DFT results

At the r2SCAN level, U3Si [I4/mcm] shows a lattice constant a of 5.971 Å and a lattice constant c of 8.553 Å. Measurements on U3Si (I4/mcm) find a = 6.029, c = 8.687 Å (D0c type).
According to BLYP, beta-magnesium molybdate has an energy of formation of -2.5 eV/atom. In experiments on it, the formation enthalpy is -1400.8 kJ/mol (298 K).
At the PBE0 level, olivine lithium magnesium phosphate shows an energy of formation of -2.7 eV/atom.
At the MACE-MPA-0 (a learned potential that was trained on PBE), at its own relaxed structure and not DFT's level, FeB-type YPt [Pnma] shows an energy of formation of -1.3 eV/atom. Experiment gives it a formation enthalpy of -208 kJ/mol (powder, direct synthesis calorimetry at 1473 K).